Simulation summary

Task: estimate the PBEsol result for rock-salt TiC (space group Fm-3m) ([001] axis strained uniaxially by -1.5%).
Answer: density of states within about 0.2 eV of the Fermi level 0.147 states/eV per atom, Drude plasma energy (mean over directions) 3.616 eV, Drude plasma energy (in the basal plane) 3.623 eV, Drude plasma energy (along c) 3.601 eV, resistivity times mean free path, ρλ (mean over directions) 23.38 10⁻¹⁶ Ω m² and resistivity times mean free path, ρλ (in the basal plane) 23.09 10⁻¹⁶ Ω m²

Q: What does PET-OMAD-S (machine-learned potential) give for TaNb3CN (space group Imm2)?
A: The volume is 13.7 Å³/atom.

Task: estimate the r²SCAN result for Pt2Te (space group P63/mmc) ([1-100] axis strained uniaxially by +4.5%).
Answer: density of states within about 0.2 eV of the Fermi level 0.485 states/eV per atom, energy relative to the unstrained cell 12.01 meV/atom and uniaxial stress, positive in tension 4.559 GPa

Q: What does r²SCAN give for CdHgZn4Se6 (space group P3m1) (remark: without LO-TO splitting)?
A: The highest zone-center phonon is 236 cm-1.

Q: What does HSE06 give for Cd3Hg3Se2TeS3 (space group Cm)?
A: The computed band gap is 0.48 eV.

Task: estimate the r²SCAN result for LaCuSb (space group P63mc) (at the lattice parameters of LaPtSb).
Answer: mean distance to the nearest neighbour 2.888 Å and mean distance from the Cu site to its 3 nearest neighbours 2.642 Å

Q: What does PBEsol give for InN?
A: The elastic constant C11 is 216.1 GPa, the elastic constant C12 is 107.7 GPa, the elastic constant C13 is 88.98 GPa, the elastic constant C33 is 223.2 GPa and the elastic constant C44 is 48.32 GPa.
Measurements on it find a C12 of 104 GPa (298 K). Measurements on InN (P63mc) find a C11 of 225 GPa (film, grazing-incidence inelastic x-ray scattering), a C13 of 108 GPa (film, grazing-incidence inelastic x-ray scattering), a C33 of 265 GPa (film, grazing-incidence inelastic x-ray scattering) and a C44 of 55 GPa (film, grazing-incidence inelastic x-ray scattering).

Task: estimate the PET-OMat-S (machine-learned potential) result for BaAgAuSiSe4 (space group C2).
Answer: shear modulus (Hill average) 10.05 GPa, Young's modulus (Hill average) 26.97 GPa, highest zone-centre vibration of the computed cell 398.7 cm⁻¹, energy of mixing from BaAu2SiSe4 and BaAg2SiSe4 in the I222 structure 0.820 meV/atom, Poisson's ratio (Hill average) 0.342 and longitudinal speed of sound in a polycrystal 2.675 km/s

Task: estimate the HSE06 result for Ti2MoNi (space group P4/mmm) (remark: doubtful: it includes the strain energy of another functional's geometry).
Answer: formation energy -0.24 eV/atom

Task: estimate the PET-OMat-S (machine-learned potential) result for L21 MnPd2In.
Answer: volume 16.5 Å³/atom

Q: What does HSE06 give for LiCuGa2Se2S2 (space group C2) (+1.2% (010) biaxial strain)?
A: The computed smallest direct gap is 2.493 eV, the energy relative to the unstrained cell is 1.251 meV/atom and the mean in-plane stress, positive in tension is 0.783 GPa.

Task: estimate the mBEEF result for Cd2Pb2ZnSe5 (space group R3m) (remark: doubtful: it includes the strain energy of another functional's geometry).
Answer: formation energy -0.54 eV/atom

Q: What does PBEsol+DMFT give for Mo5Ru3 (space group Cmmm)?
A: The largest lasting moment of a d shell in the paramagnet is 0.156 μB, the largest instantaneous moment of a d shell is 1.786 μB and the mass enhancement of the quasiparticles is 1.162.

Q: What does r2SCAN+rVV10 give for PbInFeF6 (space group P3m1)?
A: The hole mass (harmonic mean over directions) is 1.925 m_e and the largest spin moment on one atom is 4.104 μB.

Task: estimate the r²SCAN result for ordered In0.25Al0.75Bi (space group Cm) (at the lattice parameters of InAl3Sb4) (remark: without LO-TO splitting).
Answer: highest zone-center phonon 326 cm-1

Q: What does r²SCAN give for V6Mo (space group R-3) (+1.5% (0001) biaxial strain)?
A: The volume is 13.7 Å³/atom.

Task: estimate the MS2 result for YTiPtPd (space group F-43m).
Answer: density of states within about 0.2 eV of the Fermi level 1.077 states/eV per atom and mean Fermi velocity 3.369 10⁵ m/s

Q: What does rVV10 give for SrAu2CuGe (space group Imm2)?
A: The volume is 22.1 Å³/atom.

Task: estimate the HSE06 result for Pt4Cu (space group I4/mmm).
Answer: lowest optical phonon at the zone centre (negative if imaginary) 58.52 cm⁻¹

Q: What does rVV10 give for BiAsSeTe2 (space group R-3m) (remark: without LO-TO splitting)?
A: The highest zone-center phonon is 182 cm-1.

Q: What does PBEsol give for YFe2GeSi (space group I4mm) (+0.75% (001) biaxial strain) (remark: without LO-TO splitting)?
A: The highest zone-center phonon is 430 cm-1.

Q: What does PET-MAD-S 1.6 (machine-learned potential) give for SrBeSbH (space group P3m1)?
A: The formation energy is -0.74 eV/atom.

Task: estimate the r²SCAN result for TaAl (space group I41/amd).
Answer: resistivity times mean free path, ρλ (in the basal plane) 16.16 10⁻¹⁶ Ω m² and resistivity times mean free path, ρλ (along c) 6.997 10⁻¹⁶ Ω m²

Q: What does HSE12s give for Rb3AgTe (space group P63/m) (remark: without LO-TO splitting)?
A: The highest zone-center phonon is 184 cm-1.